{"compound": "Cs2ThBr6", "space_group": "P-3m1", "method": "PET-OMat-S (machine-learned potential)", "elastic constant C44 [GPa]": 1.05, "highest zone-centre vibration of the computed cell [cm⁻¹]": 178.5, "Poisson's ratio (Hill average)": 0.338, "longitudinal speed of sound in a polycrystal [km/s]": 1.610, "transverse speed of sound in a polycrystal [km/s]": 0.797, "elastic Debye temperature [K]": 76.45}
{"compound": "Pb3S2Se", "space_group": "I4/mmm, No. 139", "system": "at 4 GPa", "method": "HSE06", "change in volume [%]": -6.187}
{"compound": "α-PtO2", "space_group": "P63mc, No. 186", "system": "-1% biaxial strain in the (0001) plane", "method": "r²SCAN+D3(BJ)", "volume [Å³ per atom]": 12}
{"compound": "YMoGe", "space_group": "P4/nmm, No. 129", "method": "LDA", "net moment [μB per atom]": 0.0}
{"compound": "Ta3Zr5", "space_group": "P4/mmm, No. 123", "method": "HSE06", "remark": "doubtful: it relaxed to a cell whose proportions differ from the given one's by over 8%", "density of states within about 0.2 eV of the Fermi level [states/eV per atom]": 1.166}
{"compound": "ZnSe", "method": "r²SCAN+D3(BJ)", "calculated band gap [eV]": 1.9, "experiment": "band gap 2.58 eV (sphalerite, at Γ)"}
{"compound": "InAlPAs", "space_group": "R3m", "system": "+1% biaxial strain in the (0001) plane", "method": "N12", "volume [Å³ per atom]": 24}
{"compound": "RbNaS", "space_group": "P4/nmm, No. 129", "method": "PBEsol", "volume [Å³ per atom]": 27, "experiment": "volume 27.78 Å³/atom (diffraction)"}
{"compound": "Mg2CdHgZnSe5", "space_group": "Cm, No. 8", "method": "HSE06", "calculated smallest direct gap [eV]": 1.946}
{"compound": "MgZnSb2O7", "space_group": "C2, No. 5", "method": "r²SCAN", "remark": "doubtful", "hole mass (harmonic mean over directions) [m_e]": 3.988}
{"compound": "PbZnSSe", "space_group": "P63mc", "method": "HSE06", "calculated smallest direct gap [eV]": 2.274}
{"compound": "ordered Ba0.25Ca0.75Si2", "space_group": "R32, No. 155", "method": "PBEsol", "bulk modulus [GPa]": 64}
{"compound": "In5Ga2N7", "space_group": "R3m, No. 160", "method": "PET-OMAD-S (machine-learned potential)", "lowest optical phonon at the zone centre (negative if imaginary) [cm⁻¹]": 40.00, "mean lattice thermal conductivity at 300 K [W/(m K)]": 43.74, "lattice thermal conductivity across the c axis at 300 K [W/(m K)]": 48.70, "lattice thermal conductivity along the c axis at 300 K [W/(m K)]": 33.83, "mean lattice thermal conductivity at 300 K with a single isotope of each element [W/(m K)]": 44.54}
{"compound": "Ga4NP2As", "space_group": "I-42m, No. 121", "system": "+1.8% shear strain between [110] and [001]", "method": "PET-OMAD-S+D3(BJ) (machine-learned potential)", "lowest optical phonon at the zone centre (negative if imaginary) [cm⁻¹]": 86.90}
{"compound": "VTe2", "space_group": "P-3m1, No. 164", "method": "r²SCAN+D3(BJ)", "volume [Å³ per atom]": 26, "experiment": "VTe2 (C2/m): volume 24.47 Å³/atom (diffraction)"}
{"compound": "Si5Ge3Sn2", "space_group": "R3m", "system": "at 4 GPa", "method": "r²SCAN", "lowest optical phonon at the zone centre (negative if imaginary) [cm⁻¹]": 39.70}
{"compound": "ZrTiPdPtSi2", "space_group": "I212121, No. 24", "method": "HSE06", "calculated band gap [eV]": 1.4}
{"compound": "SnGe2SiO8", "space_group": "Immm, No. 71", "method": "r²SCAN", "calculated band gap [eV]": 2.9}
{"compound": "Sc2RuNi", "space_group": "P4/mmm, No. 123", "method": "PBEsol", "resistivity at 300 K [μΩ cm]": 7}
{"compound": "ZrNbMo", "space_group": "Imma, No. 74", "method": "PBEsol", "lowest optical phonon at the zone centre (negative if imaginary) [cm⁻¹]": 141.4, "electron-phonon coupling constant λ": 0.391, "electrons' mean free path at 300 K [nm]": 5.457}
{"compound": "ZnHgSnGeP4", "space_group": "I-4, No. 82", "method": "SG4", "volume [Å³ per atom]": 22}
{"compound": "ordered Cs0.75Na0.25Au", "space_group": "Pm-3m, No. 221", "method": "PBEsol", "energy of formation [eV per atom]": 0.0}
{"compound": "TaGe2", "space_group": "I4/mcm, No. 140", "method": "TPSS", "density of states within about 0.4 eV of the Fermi level [states/eV per atom]": 0.581}
{"compound": "Sc2CoIn", "space_group": "P4/mmm", "system": "-0.5% biaxial strain in the (100) plane", "method": "PBEsol", "volume [Å³ per atom]": 18}